Simulation summary

orthorhombic tridymite (SiO<sub>2</sub>) [C222<sub>1</sub>], Ga-on-Si substitution (Ga<sub>Si</sub>), 1 in every 12 substituted
functional: PBE+D3
net magnetic moment of the simulation cell (spin only): 1.001 μ_B
maximum spin magnetic moment on a single atom: 0.147 μ_B

beta-MnO<sub>2</sub>
functional: PBEsol
density of states within about 0.4 eV of the Fermi energy: 0.273 states/eV per atom
maximum spin magnetic moment on a single atom: 2.162 μ_B
experiment: ordered moment 2.34 μB (rutile, for Mn, neutron scattering)

Ge2SiN4 [P21/m]
functional: SevenNet-l3i5 (machine-learned potential)
average volume per atom: 12 A^3/atom

ZrSnS2Se2 [Pm], sheet, 1 layer
functional: HSE06
remark: doubtful
electron affinity χ: 6.2 eV

TiCo [P4/mmm]
functional: RPBE
net magnetization: 0.4 μB/atom

Fe5Co2 [Fmmm], Pt substituting for Co, under +1.2% of biaxial strain in the (001) plane ({110} on the underlying cubic axes), 25% Pt
functional: PBE
density of states within about 0.4 eV of the Fermi energy: 0.967 states/eV per atom
spin polarisation near the Fermi level: -28.57 %
net magnetic moment of the simulation cell (spin only): 30.92 μ_B
maximum spin magnetic moment on a single atom: 2.716 μ_B

Mg<sub>2</sub>CdZn<sub>3</sub>O<sub>6</sub> [Cm]
functional: PBEsol
average volume per atom: 12 A^3/atom

PdSn [Pnma]
functional: r2SCAN
average volume per atom: 20 A^3/atom
experiment: volume 18.74 Å³/atom (diffraction)

CaFCl [P6<sub>3</sub>/mmc], neutral Ca vacancy (V<sub>Ca</sub>), 24-site supercell, all Δμ = 0 relative to the elemental phases
functional: PBE
E<sub>f</sub>: 10.7 eV

CdHgSTe(11-20) surface [R3m], film thickness 4.4 Å
functional: HSE06
calculated energy gap: 2.4 eV

HfZrSe4 [C2/m], sheet, 1 layer
functional: LDA
electron affinity χ: 5.4 eV

PtInGa(110) surface [F-43m], film thickness 11.1 Å
functional: PBE
remark: doubtful
density of states within about 0.2 eV of the Fermi energy: 0.488 states/eV per atom

Ga<sub>5</sub>P<sub>2</sub>As<sub>2</sub>Sb [R3m]
functional: PBE
heat of formation: -0.3 eV per atom

MgCdZn2O4 [Amm2], (010) surface, 11.8 Å film
functional: vdW-DF
remark: doubtful: it includes the strain energy of another functional's geometry
surface energy per unit area: 2.3 J m⁻²

SnPbSi4C2Ge4 [Cm]
functional: PBEsol
average volume per atom: 19 A^3/atom

ordered PdSi<sub>0.5</sub>Ge<sub>0.5</sub>(010) surface [Pmc2<sub>1</sub>], film thickness 6.2 Å
functional: PBEsol
density of states within about 0.2 eV of the Fermi energy: 0.435 states/eV per atom

HfSnS<sub>2</sub>Se<sub>2</sub> [Pm], sheet, number of layers: 2
functional: optB88-vdW
cleavage energy E<sub>cl</sub>: 0.3 J m⁻²

melilite-type Sr<sub>2</sub>MgSi<sub>2</sub>O<sub>7</sub>
functional: r2SCAN
heat of formation: -3.3 eV per atom
experiment: formation enthalpy -921.74 kcal/mol (298 K)

Zn<sub>4</sub>SiGe<sub>3</sub>N<sub>8</sub> [P1]
functional: LDA
electron effective mass m*: 0.23 m_e

NaCl-type InTe(001) surface, film thickness 18.5 Å
functional: PET-OMAD-S (machine-learned potential)
surface energy per unit area: 0.2 J m⁻²

Sn3Si2CGe4 [Imm2], (100) surface, 6.0 Å film
functional: PBE+D3(BJ)
calculated energy gap: 0.0 eV

WMoSTe<sub>3</sub> [C2/m], sheet, number of layers: 2
functional: rVV10
electron affinity χ: 4.3 eV

InAlPAs [P3m1], neutral In on the P site (In<sub>P</sub>) (next to 4 In), 36 atoms/cell
functional: r2SCAN
mean radial displacement of the defect's first coordination shell (positive outward): 0.180 Å
maximum atomic displacement in the host lattice: 0.294 Å

Ni<sub>3</sub>Bi<sub>4</sub> [C2/m]
functional: LDA
density of states within about 0.2 eV of the Fermi energy: 0.508 states/eV per atom

TaCu [R-3m], neutral H interstitial, 32-atom cell, Cu-rich
functional: SevenNet-l3i5 (machine-learned potential)
E<sub>f</sub>: -0.4 eV

Al<sub>3</sub>AsSb<sub>2</sub> [Imm2], neutral Sb on the As site (Sb<sub>As</sub>), 30 atoms/cell
functional: HSE06@PBE
calculated widest band gap in the vicinity of the Fermi level: 1.594 eV
calculated energy gap between occupied and unoccupied states: 1.594 eV

α-Rh<sub>2</sub>O<sub>3</sub>(0001) surface, film thickness 4.7 Å
functional: PBE
mean NN distance: 1.962 Å
z<sub>max</sub> − z<sub>min</sub> of the slab's atomic positions: 2.477 Å
shortest nearest-neighbor distance: 1.940 Å

BaS(11-20) surface [P6<sub>3</sub>/mmc], film thickness 6.6 Å
functional: r2SCAN
surface energy per unit area: 0.7 J m⁻²

ordered PbS<sub>0.5</sub>Se<sub>0.5</sub>(11-20) surface [P3m1], film thickness 6.3 Å
functional: TPSS
remark: doubtful: it includes the strain energy of another functional's geometry
surface energy per unit area: 0.4 J m⁻²

CdTe, (110) film, ~9 Å thick
functional: PBE
electron affinity χ: 3.8 eV

lonsdaleite (C) [P63/mmc], (0001) surface, 8.3 Å film, hydrogen-capped
functional: GLLB-SC
calculated lowest direct bandgap: 5.772 eV
experiment: bulk C (diamond, Fd-3m): smallest direct gap 7.3 eV (298 K)

Ga2AlAs2Sb [Imm2], (010) surface, 6.2 Å film
functional: PBEsol
surface energy per unit area: 0.7 J m⁻²